Simulation summary

B$_3$N$_2$P (No. 44) was studied in GGA-PBEsol, where its a equals 2.772 Å, its cell parameter along the b axis equals 8.397 Å, its cell parameter along the c axis equals 3.940 Å, its ρ$_{calc}$ equals 3.310 g/cc, its mean nearest-neighbour distance equals 1.640 Å and its minimum first-shell distance around P equals 1.851 Å.
Within r²SCAN, CaMg2N2 (P-3m1) (-2.25% uniaxial strain along [0001]) is found to have an a of 3.546 Å, a cell parameter along the c axis of 5.922 Å, a ρ$_{calc}$ of 3.006 g/cc, a mean nearest-neighbour distance of 2.214 Å, a minimum first-shell distance around N of 2.120 Å and a maximum distance from N to its first-shell neighbors of 2.207 Å. When unstrained CaMg2N2 (P-3m1) is measured, a = 3.54, c = 6.091 Å.
Within r²SCAN, chalcopyrite AgAlTe$_2$ (+1.6% biaxial strain in the (110) plane) is found to have an a of 6.383 Å, a cell parameter along the c axis of 12.29 Å, a ρ$_{calc}$ of 5.176 g/cc, a mean nearest-neighbour distance of 2.684 Å, a minimum first-shell distance around Al of 2.643 Å and a maximum distance from Al to its first-shell neighbors of 2.655 Å. In experiments on unstrained AgAlTe2 (chalcopyrite, I-42d), a = 6.296, c = 11.83 Å.
Within r²SCAN, RbNa$_2$SbO$_4$ (No. 121) is found to have an a of 5.951 Å, a cell parameter along the c axis of 7.658 Å, a ρ$_{calc}$ of 3.884 g/cc, a mean nearest-neighbour distance of 2.121 Å, a minimum first-shell distance around Rb of 2.866 Å and a maximum distance from Rb to its first-shell neighbors of 3.160 Å.
Within r²SCAN, rock-salt TiN (Fm-3m) (+2.4% biaxial strain in the (111) plane) is found to have an a of 4.280 Å, a ρ$_{calc}$ of 5.249 g/cc, a mean nearest-neighbour distance of 2.140 Å, a minimum first-shell distance around Ti of 2.140 Å, a maximum distance from Ti to its first-shell neighbors of 2.140 Å and a lattice strain Δd/d$_0$ of the (111) planes of -1.516 %. Experiment gives unstrained TiN (cubic, Fm-3m) a density of 5.4 g/cm³ (293 K). Experiment gives unstrained TiN (fcc, Fm-3m) a = 4.24 Å (bulk).
Within r²SCAN, AlB$_3$N$_4$ (No. 215) (-3% uniaxial strain along [111]) is found to have an a of 3.797 Å, a ρ$_{calc}$ of 3.504 g/cc, a mean nearest-neighbour distance of 1.602 Å, a minimum first-shell distance around N of 1.574 Å, a maximum distance from N to its first-shell neighbors of 1.768 Å and a mean lateral strain ε$_{lat}$ of 0.457 %.
Within GGA-PBEsol, La$_2$AgIn$_3$ (No. 156) is found to have an a of 4.877 Å, a cell parameter along the c axis of 7.758 Å, a ρ$_{calc}$ of 7.588 g/cc and a mean nearest-neighbour distance of 3.005 Å.
Hf2SiPTe2 (P-4m2) was studied in r2SCAN+D3(BJ), where its a equals 3.638 Å, its cell parameter along the c axis equals 10.02 Å, its ρ$_{calc}$ equals 8.401 g/cc and its mean nearest-neighbour distance equals 2.738 Å.